Computed values

Task: estimate the HSEsol result for hexagonal SiSbAsO₇ (P6₃).
Answer: calculated bandgap energy 4.1 eV

Q: What does PBE give for a (001) slab of pyrite-type osmium disulfide (5.7-Å-thick slab)?
A: The calculated bandgap energy is 0.5 eV.
In the lab, bulk OsS2 (Pa-3) shows an optical gap of 2.0 eV (298 K).

Task: estimate the HSEsol result for RbKCl2 (P4/mmm).
Answer: calculated bandgap energy 6.6 eV

Q: What does PBE0@PBE give for the (001) surface of rutile GeO2 (P42/mnm) (8.7 Å film)?
A: The calculated bandgap energy is 3.0 eV.
In the lab, bulk GeO2 (rutile, P42/mnm) shows a band gap of 4.68 eV.

Task: estimate the HSE06@PBE result for a thin film exposing the (110) face of cadmium sulfide (CdS) (thickness ≈ 15 Å, Te substituted for the outermost S).
Answer: calculated bandgap energy 1.3 eV

Task: estimate the PBE result for alpha-aluminum fluoride.
Answer: calculated bandgap energy 7.8 eV
When it is measured, the band gap is 11.0 eV (approximate value).

Q: What does RPBE give for bcc indium?
A: The calculated bandgap energy is 0.0 eV.
Experiment gives In (I4/mmm) a band gap of 0 eV (a metal, no gap).

Q: What does HSE06@PBE give for a two-dimensional crystal of rhombohedral bismuth selenide (R-3m) (1L nanosheet)?
A: The calculated bandgap energy is 1.4 eV.
In the lab, Bi2Se3 (tetradymite-type layered, R-3m) shows an optical gap of 0.58 eV (few layers, film, 4 layers, optical absorption).

Task: estimate the PBE result for trigonal PtAu₃Bi₂Sn₂ (P3m1).
Answer: calculated bandgap energy 0.0 eV

Q: What does r²SCAN give for a (010) slab of orthorhombic MgCd₂Zn₂Te₅ (Imm2) (4.5-Å-thick slab)?
A: The calculated bandgap energy is 2.5 eV.

Task: estimate the HSE06 result for a two-dimensional crystal of monoclinic ZrTi₂SnS₈ (P2) (2 layers thick) (remark: doubtful: the cells may differ in a second way, such as a distortion that only some of them made, so their differences needn't come from the stated change).
Answer: calculated bandgap energy 1.1 eV

Q: What does PBE give for the (100) surface of Al3Sb2P (Cmc21) (12.5 Å film)?
A: The calculated bandgap energy is 1.2 eV.

Q: What does HSE06@PBE give for a two-dimensional crystal of monoclinic Sb₂SSeTe (Pm) (1L nanosheet)?
A: The calculated bandgap energy is 1.2 eV.

Q: What does PBE0 give for aluminum antimonide (AlSb)?
A: The calculated bandgap energy is 2.5 eV.
Measurements on it find a band gap of 1.6 eV (300 K).

Q: What does HSE06 give for a (010) slab of monoclinic ordered In₀.₈Al₀.₂As (Cm) (6.5-Å-thick slab)?
A: The calculated bandgap energy is 1.1 eV.

Task: estimate the PBEsol+D3(BJ) result for monoclinic ordered Ga₀.₂₅Al₀.₇₅N (Pm).
Answer: calculated bandgap energy 3.5 eV
As measured, Ga0.25Al0.75N (alloy, wurtzite, P63mc) has a band gap of 5.25 eV (film, 300 K, deep-UV photoluminescence).

Task: estimate the LAK result for orthorhombic Sr₂Sb₂BiP (Imma).
Answer: calculated bandgap energy 0.0 eV

Task: estimate the PW91 result for a (001) slab of rutile-type silica (4.0-Å-thick slab).
Answer: calculated bandgap energy 2.0 eV
In the lab, bulk SiO2 (P42/mnm) shows an optical gap of 8.75 eV (single crystal, 290 K, optical absorption threshold).

Task: estimate the PBEsol result for a (11-20) slab of rhombohedral NaInS₂ (R-3m) (3.8-Å-thick slab).
Answer: calculated bandgap energy 2.6 eV
Experimentally, bulk NaInS2 (R-3m) has a band gap of 2.3 eV.

Q: What does HSE06 give for a two-dimensional crystal of rhombohedral lead bromide (PbBr₂) (R-3m) (2 layers thick)?
A: The calculated bandgap energy is 3.6 eV.
Measurements on bulk PbBr2 (Pnma) find a band gap of 4.23 eV (from exciton spectrum).

Task: estimate the PBE0 result for monoclinic W₂MoSi₄Ge₂ (C2).
Answer: calculated bandgap energy 0.9 eV

Task: estimate the PBE result for tetragonal MnFeGe₄ (I422).
Answer: calculated bandgap energy 0.0 eV

Task: estimate the HSE06@PBE result for the (010) surface of RbAlO2 (Pna21) (11.9 Å film).
Answer: calculated bandgap energy 4.4 eV

Task: estimate the HSE06@PBE result for hexagonal Ga₃PAs₂ (P6₃mc).
Answer: calculated bandgap energy 1.5 eV

Task: estimate the r²SCAN result for a (111) slab of cubic cesium tin(IV) iodide (Cs₂SnI₆) (Fm-3m) (13.9-Å-thick slab).
Answer: calculated bandgap energy 0.7 eV

Q: What does PBE give for a (010) slab of monoclinic bismuth antimonide (BiSb) (P2₁/m) (4.5-Å-thick slab)?
A: The calculated bandgap energy is 0.0 eV.

Task: estimate the LDA result for a (001) film of ThN (about 13 Å thick, with Hf for the outermost Th).
Answer: calculated bandgap energy 0.0 eV

Task: estimate the PBEsol result for tetragonal HfSnO₄ (I4₁/amd).
Answer: calculated bandgap energy 2.4 eV

Task: estimate the r²SCAN result for monoclinic sodium orthothioborate (Na₃BS₃) (C2/c).
Answer: calculated bandgap energy 3.0 eV

Task: estimate the LDA result for orthorhombic TiGeO₄ (Cmmm).
Answer: calculated bandgap energy 1.2 eV

Q: What does HSEsol give for the (11-20) surface of GaAlSbAs (R3m) (6.3 Å film)?
A: The calculated bandgap energy is 0.7 eV.

Task: estimate the LDA result for a (100) slab of orthorhombic ordered In₀.₄Al₀.₆As (Imm2) (6.2-Å-thick slab).
Answer: calculated bandgap energy 0.4 eV